Computed values

At the PET-OMAD-S (machine-learned potential) level, tetragonal V5Si3 shows a mean atomic volume of 12.7 A^3/atom. Measurements on it find a volume of 13.21 Å³/atom (diffraction).